At the DFT-HSE06 level, the (111) facet of Ba2CaPd3O6 [Fmmm, no. 69] (top layer O, then CaPdO, from the bulk band edges) shows an ionization potential of 5.4 eV.

At the DFT-HSE06 level, the (110) facet of ordered inverse spinel Mg2TiO4 (top layer a half layer of Mg, then MgTiO3, from the bulk band edges) shows an ionization potential of 7.3 eV.

At the DFT-HSE06 level, the (001) surface of LiMnPO4 [Cmcm] (ending in half a plane of Mn over O, from the bulk band edges) shows an ionization potential of 6.4 eV.

In experiments on ZrS2 (P-3m1), the ionisation energy is 6.9 eV (single crystal, (001) face, photoemission threshold). According to r2SCAN+rVV10, the (0001) surface of ZrS2 [R-3m] (ending in S over Zr, S and S, from the bulk band edges) has an ionization potential of 6.6 eV.